DFT results

η-AuSn4 in Ccce | optB88-vdW | average volume per atom: 28 Å³/atom [experimental value: AuSn4 (Aea2): volume 24.84 Å³/atom (diffraction)]
cubic Al2Ti in Fm-3m, (111) slab, film thickness 10.7 Å | vdW-DF-cx | calculated electronic band gap: 0.0 eV
AuCuSn8 in C222 | DFT-PBEsol | average volume per atom: 24 Å³/atom
SnPtS2Se2 in Pm | SevenNet-l3i5+D3(BJ) (machine-learned potential) | arithmetic mean of the Voigt and Reuss shear moduli: 21.76 GPa | Young's modulus (Voigt–Reuss–Hill average): 56.10 GPa | VRH Poisson's ratio: 0.289
β-La, neutral oxygen in an interstitial position (O(i)), simulation box of 36 atoms | DFT-r2SCAN | maximum atomic displacement in the host lattice: 0.108 Å
tetragonal BaSrTi2O6 in I4mm, antimony replacing titanium (Sb(Ti)), on 1 of 6 sublattice sites | DFT-PBE | lattice parameter a: 5.658 Å | avg. dopant–NN distance (5 neighbors): 1.999 Å
trigonal ordered ZrSe0.5Te1.5 in P3m1, neutral tellurium vacancy defect (Vac(Te)) (site 3 of 3), simulation box of 24 atoms | DFT (LDA) | density of states within about 0.4 eV of the Fermi energy: 0.439 states/eV per atom
monoclinic Ag2CO3 in P21/m, (001) slab, film thickness 5.0 Å | DFT-PBE | electron affinity χ: 4.3 eV
monoclinic La2ScInO6 in P21/c, (010) slab, film thickness 8.8 Å | WC | E_vac − E_VBM: 5.6 eV
rhombohedral ScSbSeTe2 in R3m, 2D sheet, 3 layers thick | PBE+D3(BJ) (remark: doubtful) | workfunction: 5.6 eV
hexagonal As2Si3O9 in P63/m, 2D sheet, thickness 1 layer | PBE+D3(BJ) | hole effective mass (harmonic mean over directions): 7.944 m_e
GaS in R-3m, sheet, 2 layers | DFT-r2SCAN | calculated electronic band gap: 2.5 eV [experimental value: GaS (3-layer polytype, R-3m): band gap 2.55 eV (film, room-temperature photoluminescence)]
trigonal ordered In0.5Ga0.5Sb in P3m1, (11-20) slab, film thickness 4.5 Å | DFT-PBEsol | surface formation energy: 0.4 J m⁻²
cubic CsRbGeF6 in F-43m, (110) slab, film thickness 12.7 Å | SevenNet-l3i5 (machine-learned potential) | surface formation energy: 0.1 J m⁻²
orthorhombic ordered W0.8Mo0.2 in Fmmm | DFT-PBE | density of states within about 0.2 eV of the Fermi energy: 0.468 states/eV per atom
rhombohedral Ti2CN in R-3m | DFT-PBE | density of states within about 0.2 eV of the Fermi energy: 0.323 states/eV per atom | Fermi-surface average of v_F: 6.138 10⁵ m/s